DFT (LDA) run on Janus SnSSe, P3m1 chemical order, 50% hetero-pairs finished: calculated band gap = 0.79 eV [measured: SnSSe (alloy, P-3m1): band gap 1.59 eV (nanostructure, diffuse reflectance)]
GW (G0W0@PBEsol) run on cubic Al3 B1 N4 in P-43m, (001) in-plane biaxial strain of +3.6% finished: calculated band gap = 4.19 eV
DFT (r2SCAN) run on hexagonal N2 Ta1 V1 in P-6m2, under 6 GPa finished: calculated band gap = 0.00 eV
DFT (LDA) run on Ba3BPO3 in P63/mmc, +1% biaxial strain in the (0001) plane finished: calculated band gap = 1.17 eV
DFT (PBEsol) run on orthorhombic N3 Ti2 Zr1 in Immm, (001) in-plane biaxial strain of +1% finished: calculated band gap = 0.00 eV
HSE06@PBE run on orthorhombic H1 O2 Y1 in Pmn2_1 finished: calculated band gap = 6.42 eV
HSE06@PBE run on Pb8Cd2S5Te5 in Cm, +1% uniaxial strain along [100] finished: calculated band gap = 1.25 eV
MS2 run on Mo2 S5 Se3 W2, free-standing 2D crystal finished: calculated band gap = 1.65 eV
GW (G0W0@LDA) run on gamma-copper(I) bromide in F-43m finished: calculated band gap = 1.38 eV [measured: band gap 3.08 eV (cubic (Td), single crystal, direct)]
mBJ run on tetragonal La1 Nb2 O8 Sc1 in I-4, under uniaxial strain of +3% in the [001] direction, other dimensions fixed finished: calculated band gap = 4.22 eV
DFT (PBE) run on Ba3HfSn2S9 in Cmmm finished: calculated band gap = 0.00 eV
DFT (PBE) run on indium monosulfide (InS), free-standing 2D crystal finished: calculated band gap = 2.01 eV
optB86b-vdW run on monoclinic N5 Nb4 Ta1 in C2/m finished: calculated band gap = 0.00 eV
hybrid DFT (HSE06) run on orthorhombic cesium oxide (Cs2O) in Pnnm finished: calculated band gap = 2.05 eV [measured: Cs2O (R-3m): band gap 2.0 eV]
HSE06@PBE run on rhombohedral As1 B2 Sb1 in R3m finished: calculated band gap = 1.28 eV
hybrid DFT (HSE06) run on trigonal Cu2 Ga1 In1 O4 in P-3m1, +2.4% equibiaxial strain in (0001), other strain components zero finished: calculated band gap = 1.48 eV
DFT (PBE) run on tetragonal Ga1 In3 P4 in P-4m2 finished: calculated band gap = 0.57 eV [measured: In0.75Ga0.25P (P63mc): band gap 1.6 eV (nanostructure, 10 K, photoluminescence assigned to band-to-band emission)]
DFT (PBE) run on monoclinic C5 Si3 Sn2 in Cm, ε_[010] = +1.2%, uniaxial finished: calculated band gap = 1.23 eV
DFT (PBE) run on rhombohedral Au3 Pd3 Sn2 in R-3m finished: calculated band gap = 0.00 eV
HSE06@PBE run on willemite-II Si3N4 in I-43d, -4.5% biaxial strain in the (110) plane, other dimensions held finished: calculated band gap = 5.35 eV [measured: unstrained Si3N4 (c (cubic), Fd-3m): band gap 4.8 eV]
PBE+D3(BJ) run on rhombohedral Ga4 S1 Se3 in R3m, (0001) in-plane biaxial strain of +1.6% finished: calculated band gap = 0.60 eV
hybrid DFT (HSE06) run on orthorhombic Mo1 O6 W1 in Pmma finished: calculated band gap = 1.19 eV
DFT (PBE) run on tetragonal Al1 Co2 Ga1 in P4/mmm, ε_[110] = +3%, uniaxial finished: calculated band gap = 0.00 eV
HSEsol run on CsSb2Se4 in P-1, +2% biaxial strain in the (001) plane (remark: doubtful: the step to a band edge, which was taken from another method's bands, may not hold here) finished: calculated band gap = 1.49 eV